We ran GLLB-SC on ZrGeSiN4 (Imma) (remark: doubtful) and found that its directional harmonic mean hole mass ⟨1/mh*⟩⁻¹ is 0.787 m_0.
We ran r²SCAN on monoclinic Ni-Al-Zn-Ga compound Ni3AlZn2Ga (C2/m, monoclinic) (-2.4% biaxial strain parallel to (010), zero out-of-plane strain) and found that its mean NN distance is 2.399 Å, its min. Zn–1NN distance is 2.397 Å and its distance from zinc to the furthest atom in its first coordination sphere is 2.428 Å.
When rhombohedral AlBSb2 (R3m, rhombohedral) (biaxially strained by +1.5% in the (10-10) plane) is calculated with r²SCAN, the D(E) averaged from about 0.2 eV below to about 0.2 eV above EF is 0.023 states/eV per atom, the elastic strain energy is 5.161 meV/atom and the mean in-plane stress σ∥ (positive = tensile) is 2.295 GPa.
When orthorhombic Zr-Bi-Sn compound Zr3Bi2Sn (Cmcm, orthorhombic) is calculated with GGA-PBEsol, the V/N is 24.1 Å3/atom.
We ran GGA-PBEsol on Zn4SSeTe2 (I-42m) and found that its electron effective mass is 0.10 m_0.
We ran r²SCAN on trigonal Ca-Pd-Au-In compound Ca2PdAu3In2 (P3m1, trigonal) (biaxially strained by +2% in the (0001) plane) and found that its D(E) averaged from about 0.2 eV below to about 0.2 eV above EF is 0.452 states/eV per atom, its elastic strain energy is 7.783 meV/atom and its mean in-plane stress σ∥ (positive = tensile) is 2.796 GPa.
We ran HSE06 on rhombohedral KBa2O6Cl (R-3m, rhombohedral) and found that its density is 5.283 g/cm³, its mean NN distance is 1.997 Å, its lattice parameter along the a axis is 8.241 Å and its average Cl-site bond length (6 nearest neighbors) is 1.662 Å.
When monoclinic Ta-Fe-Ni compound Ta2Fe3Ni4 (C2/m, monoclinic) is calculated with r²SCAN, the D(E) averaged from about 0.2 eV below to about 0.2 eV above EF is 0.690 states/eV per atom, the spin polarization near the Fermi level is -42.21 % and the highest spin magnetic moment among all atomic sites is 2.640 μ_B.
When Fe5Co3PtNi (P4mm) is calculated with MACE-MPA-0 (machine-learned potential) (remark: doubtful: it relaxed to a cell whose proportions differ from the given one's by over 8%), the softest optical mode frequency at q = 0 (negative if unstable) is 65.28 cm^-1.
When monoclinic lanthanum silver gold germanide (La4AgAuGe4) (Cm, monoclinic) is calculated with PET-OMAD-S (machine-learned potential), the ΔEf is -0.84 eV atom⁻¹.
When Sc4RhAg3 (P4/mmm) is calculated with PBEsol+DMFT, the theoretical bandgap energy is 0.00 eV.
When Y6ScInN8 (P2/m) is calculated with r2SCAN+rVV10, the V/N is 13.9 Å3/atom.
When monoclinic ordered Sn2Ge0.5Si0.5C (Pm, monoclinic) (under 2 GPa pressure) is calculated with vdW-DF2, the theoretical bandgap energy is 0.00 eV.
When tetragonal strontium nickel tungstate (I4/m, tetragonal) (uniaxial [001] strain of +2%) is calculated with CHGNet 0.3.0 (machine-learned potential), the V/N is 12.9 Å3/atom. Measurements on unstrained Sr2NiWO6 (I4/m) find a volume of 12.22 Å³/atom (diffraction).
When orthorhombic Mn-Ni-Cu compound MnNi5Cu6 (Immm, orthorhombic) (under 6 GPa pressure) is calculated with GGA-PBEsol, the net magnetic moment μ is 0.39 μ_B/atom.
We ran GGA-PBEsol on trigonal Y-Pt-Pd-Cd compound Y2Pt3PdCd2 (P3m1, trigonal) and found that its D(E) averaged from about 0.2 eV below to about 0.2 eV above EF is 0.397 states/eV per atom, its Hill shear modulus is 41.10 GPa, its Young's modulus E in the Hill approximation is 111.4 GPa, its elastic stiffness coefficient c11 is 189.9 GPa, its elastic stiffness coefficient c12 is 113.9 GPa and its elastic stiffness coefficient c13 is 89.61 GPa.
We ran HSE06 on triclinic MgSiAsP (P1, triclinic) (P1 ordering, 58% unlike pairs) and found that its ΔEf is -0.45 eV atom⁻¹.
When MoWCo4Ni2 (Cmmm) (-2.4% biaxial strain in the (010) plane) is calculated with r²SCAN, the V/N is 11.1 Å3/atom.
When rhombohedral Ga7P3As4 (R3m, rhombohedral) is calculated with r²SCAN, the ΔEf is -0.48 eV atom⁻¹.
We ran r²SCAN on hexagonal magnesium niobium sulfide (Mg4Nb2S9) (P6_3/m, hexagonal) and found that its directional harmonic mean hole mass ⟨1/mh*⟩⁻¹ is 0.622 m_0.
When an atomically thin sheet of GST-124 (uniaxial strain εxx = +2%, x ∥ shortest lattice vector) is calculated with LDA (remark: doubtful), the EA is 5.07 eV.
When rhombohedral barium bismuth aluminum oxide (BaBi2Al2O7) (R32, rhombohedral) (uniaxial [0001] strain of -2%) is calculated with HSE06+BSE, the binding energy of the first direct exciton is 0.735 eV, the first bright exciton energy EX is 3.889 eV and the 589 nm refractive index with excitonic contributions included is 2.033.
We ran r²SCAN on Ti2RuC (P63/mmc) and found that its ΔEf is -0.69 eV atom⁻¹.
When tetragonal plutonium rhodium silicide (PuRh2Si2) (I4/mmm, tetragonal) (biaxially strained by +2% in the (100) plane) is calculated with r²SCAN (remark: not the ground state), the V/N is 16.9 Å3/atom.